{"formula": "CuPt-ordered GaP₀.₅As₀.₅", "case": "(112̄0) surface plane, 7.8 Å thick", "xc": "DFT (LDA)", "remark": "doubtful: it includes the strain energy of another functional's geometry", "E_surf [J/m^2]": 0.88}
{"formula": "ZrO₂", "sg": "Pca2₁", "xc": "SevenNet-0 (machine-learned potential)", "cell volume per atom [Å^3/atom]": 11.8, "experiment": "volume = 11.28 Å³/atom (diffraction)"}
{"formula": "Cu", "sg": "Fm-3m", "case": "(110) surface, 6.3 Å film", "xc": "DFT (LDA)", "workfunction [eV]": 4.72, "experiment": "work function = 4.48 eV (fcc, single crystal, (110) face, photoemission)"}
{"formula": "ordered TiSeS₀.₅Te₀.₅", "sg": "P3m1", "xc": "r2SCAN+rVV10", "N(E) within ~0.4 eV of EF [states/eV per atom]": 0.501}
{"formula": "ZrTiInN", "sg": "P6̄m2", "xc": "DFT (PBE)", "ΔHf [eV per atom]": -1.05}
{"formula": "In2O3", "sg": "Pbcn", "xc": "DFT (r2SCAN)", "calculated bandgap energy [eV]": 1.58, "experiment": "In2O3 (Ia-3): optical gap = 3.7 eV (roughly, the onset of strong absorption, above a weak onset, at an unstated temperature)"}
{"formula": "ordered In₀.₅Al₁.₅O₃", "sg": "R3", "xc": "DFT (PBE)", "CBM effective mass [m_0]": 0.35}
{"formula": "O3-NaCoO₂", "sg": "R3̄m", "xc": "DFT (PBEsol)", "remark": "doubtful", "static εr": 11.0}
{"formula": "YScNb₂O₈", "sg": "P2", "xc": "DFT (r2SCAN)", "remark": "doubtful", "CBM effective mass [m_0]": 2.25}
{"formula": "AuSn2", "sg": "Fm-3m", "xc": "SevenNet-0 (machine-learned potential)", "ΔHf [eV per atom]": -0.17, "experiment": "AuSn2 (Pbca): formation enthalpy = -10.14 kcal/mol (298.15 K)"}
{"formula": "Ga₂Te₂S", "sg": "Cc", "case": "V(Ga)⁰ (next to 1 S and 3 Te), supercell size: 40 atoms", "xc": "DFT (r2SCAN)", "remark": "doubtful", "M_tot per cell [Bohr magnetons]": 0.998}
{"formula": "CdI₂", "sg": "R3̄m", "xc": "CHGNet 0.3.0+D3(BJ) (machine-learned potential)", "cell volume per atom [Å^3/atom]": 35.8, "experiment": "CdI2 (P3m1): volume = 35.47 Å³/atom (diffraction)"}
{"formula": "NbW3Se8", "sg": "Pmm2", "xc": "DFT (r2SCAN)", "remark": "doubtful: it includes the strain energy of another functional's geometry", "ΔHf [eV per atom]": -0.68}
{"formula": "rock-salt CsCl", "sg": "Fm-3m", "case": "(001) surface, 10.4 Å film", "xc": "PET-OMat-S (machine-learned potential)", "E_surf [J/m^2]": 0.09}
{"formula": "NbCd3", "sg": "Pm-3m", "xc": "DFT (r2SCAN)", "cell volume per atom [Å^3/atom]": 19.5, "experiment": "volume = 18.72 Å³/atom (diffraction)"}
{"formula": "ordered HfGe₀.₅Si₀.₅O₄", "sg": "I4̄", "xc": "B3LYP", "calculated bandgap energy [eV]": 6.74}